First-principles data

formula; symmetry; case; theory; result; measured
zinc-blende HgTe; -; -; r2SCAN; "lattice parameter a 6.578 angstrom; theoretical density 7.657 g cm⁻³; average nearest-neighbor distance 2.849 angstrom"; a = 6.429 Å (sphalerite, 298 K), density = 8.07 g/cm³ (coloradoite, natural mineral, specific gravity)
monoclinic In2GaAl3P6; Cm; -; PBEsol; "lattice parameter a 20.56 angstrom; lattice parameter b 3.959 angstrom; lattice parameter c 6.863 angstrom; theoretical density 3.570 g cm⁻³; average nearest-neighbor distance 2.387 angstrom; β angle of the conventional unit cell 109.5 deg"; -
TiMoS2Se2; P3m1; +1.5% uniaxial strain along [11-20]; PBE+D3(BJ); "lattice parameter a 3.289 angstrom; lattice parameter c 24.30 angstrom; theoretical density 5.287 g cm⁻³; average nearest-neighbor distance 2.462 angstrom; d_min(S–first shell) 2.397 angstrom; distance from sulfur to the furthest atom in its first coordination sphere 2.432 angstrom"; -
rhombohedral KVSe2; R3m; -; PBEsol; "lattice parameter a 3.777 angstrom; lattice parameter c 22.23 angstrom; theoretical density 4.500 g cm⁻³; average nearest-neighbor distance 2.720 angstrom"; -
orthorhombic CsPbClI2; Pmmm; -; PBE; "lattice parameter a 4.703 angstrom; lattice parameter b 5.653 angstrom; lattice parameter c 8.585 angstrom; theoretical density 4.579 g cm⁻³; average nearest-neighbor distance 3.285 angstrom"; -
monoclinic Ga2Al2P3As; Cm; -; PBE; "lattice parameter a 14.59 angstrom; lattice parameter b 3.924 angstrom; lattice parameter c 6.795 angstrom; theoretical density 3.484 g cm⁻³; average nearest-neighbor distance 2.395 angstrom; β angle of the conventional unit cell 117.7 deg"; -
Ta2NbSi6; C222; -; r2SCAN; "lattice parameter a 4.786 angstrom; lattice parameter b 8.289 angstrom; lattice parameter c 6.562 angstrom; theoretical density 7.952 g cm⁻³; average nearest-neighbor distance 2.568 angstrom; d_min(Si–first shell) 2.550 angstrom"; -
zinc-blende BP; F-43m; -; PBEsol; "lattice parameter a 4.523 angstrom; theoretical density 3.000 g cm⁻³; average nearest-neighbor distance 1.958 angstrom; minimum pair distance r_min around B sites 1.958 angstrom"; a = 4.538 Å (zinc blende, single crystal, 100 K, single-crystal XRD), density = 2.97 g/cm³ (cubic, theoretical density)
tetragonal TiNiSi2; P4/mmm; (110) in-plane biaxial strain of +0.75%; PBEsol; "lattice parameter a 3.775 angstrom; lattice parameter c 3.523 angstrom; theoretical density 5.383 g cm⁻³; average nearest-neighbor distance 2.582 angstrom; d_min(Si–first shell) 2.582 angstrom; distance from silicon to the furthest atom in its first coordination sphere 2.686 angstrom"; -
monoclinic InGa2AlO6; Cm; at p = 3 GPa; PBE; "lattice parameter a 12.30 angstrom; lattice parameter b 3.111 angstrom; lattice parameter c 6.080 angstrom; theoretical density 5.549 g cm⁻³; average nearest-neighbor distance 1.889 angstrom"; -
tetragonal ScTaO4; P-4m2; at p = 2.5 GPa; PBEsol; "lattice parameter a 3.475 angstrom; lattice parameter c 5.114 angstrom; theoretical density 7.795 g cm⁻³; average nearest-neighbor distance 2.013 angstrom; d_min(Ta–first shell) 1.977 angstrom; distance from tantalum to the furthest atom in its first coordination sphere 1.977 angstrom"; -
monoclinic Al4GaP4Sb; Cm; (001) in-plane biaxial strain of -3%; PBE; "lattice parameter a 20.15 angstrom; lattice parameter b 3.872 angstrom; lattice parameter c 5.771 angstrom; theoretical density 3.240 g cm⁻³; average nearest-neighbor distance 2.384 angstrom; d_min(Al–first shell) 2.350 angstrom"; -
orthorhombic EuCo6Si6; Immm; -; PBE+U; "lattice parameter a 4.948 angstrom; lattice parameter b 7.682 angstrom; lattice parameter c 8.592 angstrom"; -
antiperovskite MgCNi3; -; at p = 6 GPa; PBE; "lattice parameter a 3.779 angstrom; theoretical density 6.536 g cm⁻³; average nearest-neighbor distance 2.046 angstrom; d_min(Ni–first shell) 1.889 angstrom; distance from nickel to the furthest atom in its first coordination sphere 1.889 angstrom; volumetric change -3.165 %"; MgCNi3 (Pm-3m) at ambient pressure: a = 3.812 Å (powder)
orthorhombic WMoN2; Pmm2; -0.75% uniaxial deformation along [100]; r2SCAN; "lattice parameter a 2.839 angstrom; lattice parameter b 2.878 angstrom; lattice parameter c 4.973 angstrom; theoretical density 12.58 g cm⁻³; average nearest-neighbor distance 2.170 angstrom; d_min(W–first shell) 2.156 angstrom"; -
hexagonal InGaAs2; P6_3mc; at p = 2 GPa; PBEsol; "lattice parameter a 3.981 angstrom; lattice parameter c 13.31 angstrom; theoretical density 6.079 g cm⁻³; average nearest-neighbor distance 2.481 angstrom; avg. 1NN shell distance (As site) 2.532 angstrom"; -
orthorhombic Ir3Co5; Fmm2; (100) in-plane biaxial strain of -2.4%; PBEsol; "lattice parameter a 5.298 angstrom; lattice parameter b 8.099 angstrom; lattice parameter c 8.641 angstrom; theoretical density 15.61 g cm⁻³; average nearest-neighbor distance 2.476 angstrom; d_min(Ir–first shell) 2.462 angstrom"; -
monoclinic Ni2GeSi; P2_1/m; -; PBEsol; "lattice parameter a 5.224 angstrom; lattice parameter b 3.377 angstrom; lattice parameter c 5.659 angstrom; theoretical density 7.254 g cm⁻³; average nearest-neighbor distance 2.292 angstrom; β angle of the conventional unit cell 90.08 deg"; -
monoclinic GeSi7; Cm; (001) in-plane biaxial strain of +1.2%; PBEsol; "lattice parameter a 12.98 angstrom; lattice parameter b 3.916 angstrom; lattice parameter c 6.653 angstrom; theoretical density 2.690 g cm⁻³; average nearest-neighbor distance 2.369 angstrom; d_min(Ge–first shell) 2.404 angstrom"; -
alpha-MnSO4; -; FM ordering; r2SCAN; "lattice parameter a 5.280 angstrom; lattice parameter b 8.050 angstrom; theoretical density 3.480 g cm⁻³; average nearest-neighbor distance 1.577 angstrom"; "MnSO4 (Cmcm): a = 5.267, b = 8.046, c = 6.848 Å (diffraction, on the paper's own axes); MnSO4 (α, Cmcm): density = 3.46 g/cm³ (X-ray density, from lattice constants)"
hexagonal NdVGa3; P6_3/mmc; -; PBE; "lattice parameter a 6.326 angstrom; lattice parameter c 5.629 angstrom"; -
NbSe2F; Amm2; -; PBEsol; "lattice parameter a 4.105 angstrom; lattice parameter b 9.919 angstrom; lattice parameter c 10.44 angstrom; theoretical density 4.215 g cm⁻³; average nearest-neighbor distance 2.227 angstrom"; -
orthorhombic Zn3S2Se; Imm2; (010) in-plane biaxial strain of -3%; PBEsol; "lattice parameter a 3.739 angstrom; lattice parameter b 11.86 angstrom; lattice parameter c 5.285 angstrom; theoretical density 4.808 g cm⁻³; average nearest-neighbor distance 2.313 angstrom; d_min(Zn–first shell) 2.295 angstrom"; -
Ba2HfZrTe6; P-3m1; at 2 GPa; PBE; "lattice parameter a 7.672 angstrom; lattice parameter c 6.502 angstrom; theoretical density 6.563 g cm⁻³; average nearest-neighbor distance 3.060 angstrom; d_min(Ba–first shell) 3.828 angstrom; distance from barium to the furthest atom in its first coordination sphere 3.866 angstrom"; -